crystal	symmetry	case	method	remark	result	lab value
trigonal tantalum niobium nitride (Ta₃Nb₅N₈)	P3m1	+3% (0001) biaxial strain	r2SCAN	-	lattice strain Δd/d_0 of the (0001) planes -0.938 %	-
orthorhombic hafnium zirconium tantalum oxide (Hf₂ZrTaO₈)	Amm2	-4.5% [010] uniaxial strain, lateral dimensions fixed	PBEsol	-	average distance from each atom to its closest neighbor 2.040 Å; shortest Zr–X distance (X in the first shell) 2.060 Å; longest Zr–neighbour distance in the first coordination sphere 2.322 Å	-
EuPt2NiGe2	P63/mmc	-	PBE+U	-	maximum local spin moment 6.710 μ_B	-
monoclinic La₄S₅O	Cm	-3.6% (001) biaxial strain	PBE	-	lattice constant a 16.50 Å; unit-cell parameter b 4.134 Å; unit cell dimension c 8.112 Å; D_calc 4.863 g/cm³; average distance from each atom to its closest neighbor 2.673 Å; shortest S–X distance (X in the first shell) 2.783 Å	-
Ti2Nb2CN3	Pmmm	-1% biaxial strain in the (100) plane	RPBE	doubtful: the k-mesh, or the interpolation on it, may be too coarse	density of states within about 0.2 eV of the Fermi energy 0.400 states/eV per atom	-
W3NbS5Se3	P3m1	-	rev-vdW-DF2	-	formation energy per atom -0.9 eV atom⁻¹	-
trigonal calcium phosphide (Ca₃P₂)	P3̄m1	-	PBE0	-	calculated band gap 2.3 eV	-
monoclinic indium scandium nitride (InSc₅N₆)	Cm	-	mBJ	-	directionally averaged hole effective mass (harmonic mean) 0.572 mₑ	-
Nd2CuO4	I4/mmm	+0.75% uniaxial strain along [001]	LDA	-	density of states within about 0.2 eV of the Fermi energy 2.684 states/eV per atom; spin polarisation near the Fermi level 97.28 %; maximum local spin moment 2.708 μ_B; strain energy 0.404 meV atom⁻¹; uniaxial stress (tension positive) 1.668 GPa	unstrained Nd2CuO4 (I4/mmm): ordered moment = 1.3 μB (for Nd, 0.4 K, neutron diffraction)
CdZn2O3	I-4m2	-	PBEsol	doubtful: it includes the strain energy of another functional's geometry	formation energy per atom -1.3 eV atom⁻¹	-
trigonal Zn₂SSe	P3m1	-	LDA	-	calculated band gap 1.7 eV	-
Al₆TeSe₃S₂	-	2D sheet	PBEsol	-	average distance from each atom to its closest neighbor 2.413 Å; thickness between the outermost atoms 4.997 Å; lattice constant a 6.433 Å; avg. NN distance at the Al site (4 neighbors) 2.475 Å	-
tetragonal Mn-Fe-Cu-Ni compound MnFeCu₃Ni₃	P4̄m2	-	PET-OMat-S (machine-learned potential)	without LO-TO splitting	highest Γ-point phonon frequency 267 cm⁻¹	-
MgZnO2	P-4m2	-	HSE06@PBE	-	calculated band gap 3.7 eV	Mg0.5Zn0.5O (alloy): band gap = 4.5 eV (film, metastable solid solution)
SnGe3	P-3m1	+3% biaxial strain in the (0001) plane	PBEsol	-	strain energy 18.70 meV atom⁻¹; ⟨σ_∥⟩ (tension positive) 3.667 GPa	-
rhombohedral GeSi₃C₆	R3m	at a pressure of 2 GPa	rev-vdW-DF2	-	V/N 10 A^3/atom	-